DFT results

ThFe2 (Fd-3m) (spins alternating (001) planes) was studied in PBEsol, where its magnetic moment equals 0.00 μB/atom.
Within PBE, NbTi3O8 (C2/m) (uniaxially strained by +2.4% along [100], zero transverse strain) is found to have a magnetic moment of 0.05 μB/atom.
Cs2MnO3 (Cmce) was studied in r2SCAN, where its magnetic moment equals 0.50 μB/atom.
CdMnSSe (R3m) was studied in r2SCAN, where its magnetic moment equals 0.00 μB/atom.
Within r2SCAN, Mn3Co2NiSi6 (Cmmm) is found to have a magnetic moment of 0.45 μB/atom.
Within PBEsol, LaMnAu2 (P4/mmm) (under biaxial strain of +2% in the (001) plane, other dimensions fixed) is found to have a magnetic moment of 1.03 μB/atom.
Within PBEsol, SrCaV2O6 (P4/mmm) (remark: doubtful) is found to have a magnetic moment of 0.07 μB/atom.
Within PBEsol, L10 NiFe (+1.5% axial strain in the [001] direction) is found to have a magnetic moment of 1.64 μB/atom. In the lab, unstrained NiFe (alloy, Fm-3m) shows a saturation moment per atom of 1.64 μB (magnetic induction).
Within WC, antiperovskite tetracobalt nitride (at the lattice parameters of Mn4N) is found to have a magnetic moment of 1.23 μB/atom.
Within BLYP, gamma′-Fe4N (Pm-3m) is found to have a magnetic moment of 2.00 μB/atom. Measurements on it find a saturation moment per atom of 1.8 μB (γ', 0 K).
Fe3Ni3Se8 (C2/m) (under biaxial strain of -4.5% in the (001) plane, other dimensions fixed) was studied in optB88-vdW, where its magnetic moment equals 0.08 μB/atom.
Within LDA, MnPtNi2 (Pmm2) (-1% biaxial strain in the (001) plane) is found to have a magnetic moment of 1.11 μB/atom.
HfTi2TaO8 (Imm2) was studied in r2SCAN+rVV10, where its magnetic moment equals 0.08 μB/atom.
Within r2SCAN, Heusler MnCo2Si is found to have a magnetic moment of 1.25 μB/atom. In the lab, it shows a saturation moment per atom of 1.27 μB (full-Heusler, bulk).
FeZnO2 (C2/m) was studied in r2SCAN (remark: not the ground state), where its magnetic moment equals 0.00 μB/atom.
Within PBE+U, Sr3PtCrO6 (C2/c) is found to have a magnetic moment of 0.00 μB/atom.
VAsCl (P3m1) was studied in LDA, where its magnetic moment equals 0.00 μB/atom.
Within PBE, LiMnBi2 (P4/nmm) (remark: not the ground state) is found to have a magnetic moment of 0.87 μB/atom.
A nanosheet of CdNiTiTe4 (biaxial strain ε∥ = +1.5%) was studied in WC, where its magnetic moment equals 0.00 μB/atom.
Within PBE, NaCrO2 (sodium chromite) (C2/m) (-1.5% axial strain in the [001] direction) is found to have a magnetic moment of 0.00 μB/atom.
Mn4HgPb (P-6m2) was studied in PBEsol (remark: not the ground state; doubtful), where its magnetic moment equals 2.26 μB/atom.
Within LDA, MnFe2Ni5 (C222) (+1% biaxial strain in the (001) plane) is found to have a magnetic moment of 1.39 μB/atom.
NiAs-type CrTe (P63/mmc) (-1% uniaxial strain along [11-20]) was studied in PBEsol, where its magnetic moment equals 1.70 μB/atom. In the lab, unstrained CrTe (P63/mmc) shows a saturation moment per atom of 1.2 μB (extrapolated to 0 K).
GdYN2 (P-6m2) was studied in PBEsol, where its magnetic moment equals 1.75 μB/atom.